When I substituting for Se in Cu2CdSnS2Se2 in Fmm2 (1 in 8) is calculated with r2SCAN meta-GGA, the calculated E_LUMO − E_HOMO is 0.000 eV.
When palmierite-type Ba3Nb2O8 in R-3m is calculated with r2SCAN meta-GGA, the a-axis lattice constant is 6.060 Å, the unit-cell edge length c is 21.35 Å, the ρ_calc is 5.325 g/cm^3, the mean NN distance is 2.030 Å and the average distance between Ba and its 4 nearest neighbours is 2.720 Å. When it is measured, a = 6.048, c = 21.289 Å (diffraction).
When orthorhombic Nb2V3Ru in No. 65 is calculated with r2SCAN meta-GGA, the power reflection coefficient at 589 nm is 64.20 %, the RI at 193 nm is 0.988 and the imaginary refractive index (193 nm) is 2.722.
We ran HSE06 hybrid DFT on monoclinic Sr3Au2Sn2 in No. 12 and found that its electronic density of states near the Fermi level (within about 0.2 eV) is 0.347 states/eV per atom.
When tetragonal SrZr2Pt2 in No. 139 is calculated with r2SCAN+rVV10, the electronic density of states near the Fermi level (within about 0.4 eV) is 0.526 states/eV per atom.
We ran TM on Pb substituting for Si (site 3 of 3) in Y2Ir3GaSi4 in C222 (1 in 12) and found that its electronic density of states near the Fermi level (within about 0.4 eV) is 0.463 states/eV per atom.
We ran DFT-LDA on a two-dimensional structure of rhombohedral GeSbTe3 in No. 148 (number of layers: 2) and found that its ionization potential (IP) is 4.99 eV.
When a neutral W vacancy (next to 6 Nb and 2 W) in Nb3W5 in Im-3m (32-atom cell, Nb-rich) is calculated with r2SCAN meta-GGA, the ΔE_f is 3.45 eV.
When ThCr2Si2-type NpFe2Ge2 is calculated with DFT (PBEsol) (remark: doubtful), the total magnetic moment per atom is 0.54 Bohr magnetons per atom.
When a rock-salt neptunium monoantimonide(001) slab (12.2 Å thick film) is calculated with PBEsol+D3(BJ)-ATM, the calculated energy gap is 0.00 eV.
When a tetragonal ZrNbSb(001) slab in No. 139 (7.4 Å thick film) is calculated with r2SCAN meta-GGA, the vacuum work function is 3.17 eV.
When a substitutional barium impurity at the strontium site in hexagonal Sr3FeN3 in No. 176 (1 of 12 replaced) is calculated with r2SCAN meta-GGA, the substitution energy E_sub is 0.33 eV.
We ran rev-vdW-DF2 on a MAX-phase niobium gallium carbide(11-20) slab (7.8 Å thick film) (remark: doubtful: it includes the strain energy of another functional's geometry) and found that its specific surface energy is 2.75 J/m².
When Rb3NbSeSTe2 in Cm is calculated with HSE06 hybrid DFT, the Debye temperature Θ_D from the average sound velocity is 114.4 K.
When rhombohedral HgIn4P4S in No. 160 is calculated with PET-MAD-S 1.6 (machine-learned potential), the V/N is 25.8 Å3/atom.
When monoclinic Ba4Ag2N in No. 11 is calculated with r2SCAN meta-GGA, the electronic density of states near the Fermi level (within about 0.4 eV) is 0.662 states/eV per atom.
We ran r2SCAN+D3(BJ) on an orthorhombic SrAs(100) slab in No. 71 (13.7 Å thick film) and found that its ionization potential (IP) is 2.85 eV.
We ran vdW-DF3-opt2 on a tetragonal YPdBi2(100) slab in No. 129 (6.9 Å thick film) (remark: doubtful) and found that its electronic density of states near the Fermi level (within about 0.2 eV) is 0.696 states/eV per atom.
We ran HSE06 hybrid DFT on rhombohedral Be4SeO7 in No. 146 and found that its calculated energy gap is 4.75 eV.
When a substitutional nitrogen impurity at the carbon site (site 3 of 4) in trigonal Hf2Ti3Nb3C4 in No. 156 (1 of 16 replaced) is calculated with r2SCAN meta-GGA, the substitution energy E_sub is -1.44 eV.
When Ga substituting for In (site 1 of 2) in In3Al2P5 in C2 (16.7% Ga) is calculated with HSE06 hybrid DFT, the a-axis lattice constant is 12.68 Å, the b is 5.673 Å, the unit-cell edge length c is 8.965 Å, the mean dopant-site bond length (CN = 4) is 2.389 Å and the change in cell volume per atom is -2.537 %.
When a substitutional selenium impurity at the germanium site in rhombohedral GST-124 in No. 160 (1 of 4 replaced) is calculated with MACE-MPA-0 (machine-learned potential) (remark: doubtful: it includes the strain energy of another functional's geometry), the substitution energy E_sub is 0.59 eV.
When trigonal CoPtNi2Si5 in No. 156 is calculated with r2SCAN+SOC, the electronic density of states near the Fermi level (within about 0.4 eV) is 0.357 states/eV per atom.
We ran r2SCAN meta-GGA on monoclinic HgMgZn2Te4 in No. 6 and found that its Voigt–Reuss–Hill shear modulus is 18.47 GPa, its modulus of elasticity (Hill average) is 48.54 GPa, its highest Γ-point phonon frequency of the simulation cell is 260.7 1/cm, its HgZn3Te4–HgMg3Te4 mixing energy (Pmm2 endmembers as reference) is 6.740 meV/atom, its polycrystalline Poisson's ratio ν (Hill average) is 0.314 and its longitudinal wave velocity of the polycrystalline aggregate is 3.446 km s⁻¹.